DFT results

* RuB (ruthenium monoboride) in #194: DFT-r2SCAN theoretical band gap 0.0 eV
* Ca16PbSi7O32 in Pm: PBE0 theoretical band gap 5.0 eV
* SnH₆C₂P₂O₆ in #148: r2SCAN+rVV10 theoretical band gap 5.4 eV
* Ba2SrTeO6 in I4/m: DFT-HSE06 theoretical band gap 5.4 eV
* InCd₂Mg₆Se₉ in #1: HSEsol theoretical band gap 1.0 eV
* tetragonal bismuth chloride oxide: DD-RSH-CAM with spin-orbit coupling theoretical band gap 3.8 eV [measured: band gap = 3.2 eV (approximate value)]
* VLi₂NaSi₄O₁₂ in #2: DFT-HSE06 theoretical band gap 4.6 eV
* V₃Pb₄AgO₁₂ in #147: DFT-HSE06 theoretical band gap 3.9 eV
* Mo₂Ta₇TlN₁₀ in #31: r2SCAN+rVV10 theoretical band gap 0.0 eV
* Pa₂NdO₆ in #164: DFT-r2SCAN (remark: 4f levels left out) theoretical band gap 0.0 eV
* cubic magnesium nitride: DFT-HSE06 theoretical band gap 2.8 eV [measured: band gap = 2.8 eV]
* InTlO₂ in #155: DFT-HSE06 theoretical band gap 2.7 eV
* Li₂HfO₃ (lithium hafnate) in #71: DFT-HSE06 theoretical band gap 5.7 eV
* C4H2B3N3 in R3m: DFT-HSE06 theoretical band gap 3.5 eV
* Ni₃Th₃Sb₄ in #160: DFT-HSE06 theoretical band gap 0.1 eV
* Ti₂YCeBa₂N₆ in #9: DFT-r2SCAN theoretical band gap 0.3 eV
* Cd7Zn2(OH)Se2S6Cl in P21/m: DD-r2SCANH with spin-orbit coupling theoretical band gap 2.8 eV
* Mo₂SnK₂O₈ in #160: DFT-HSE06 theoretical band gap 3.7 eV
* LiCsI₂ in #36: DFT-HSE06 theoretical band gap 4.8 eV
* Ga₂BeSiN₄ in #7: DFT-HSE06 theoretical band gap 5.1 eV
* VSbO5 in P41212: DFT-HSE06 theoretical band gap 3.6 eV
* Sc₃₀MnGdTe₁₆S₃₂ in #25: DFT-HSE06 theoretical band gap 0.3 eV
* Ru₂SrO₈ in #82: DFT-HSE06 theoretical band gap 1.2 eV
* Al₂GaSe₃ in #165: G0W0 with spin-orbit coupling theoretical band gap 2.6 eV
* Al₄GaRhNi₄ in #160: HSE06+D3 theoretical band gap 0.0 eV
* AgLuS₂ in #166: DFT-HSE06 theoretical band gap 3.1 eV
* MgCa₂Te₃ in #12: r2SCAN+rVV10 theoretical band gap 2.1 eV
* Pb₃LiSiSe₄Br₃ in #173: DD-RSH-CAM with spin-orbit coupling theoretical band gap 3.0 eV
* GaVO₄ (gallium vanadate) in #152: DFT-HSE06 theoretical band gap 5.1 eV
* Ta₄GaSe₉ in #156: r2SCAN+D4 theoretical band gap 0.0 eV
* spinel MgY₂Te₄: DD-r2SCANH with spin-orbit coupling theoretical band gap 1.4 eV
* BaSnF₆ (barium hexafluorostannate) in #148: DD-r2SCANH with spin-orbit coupling theoretical band gap 11.2 eV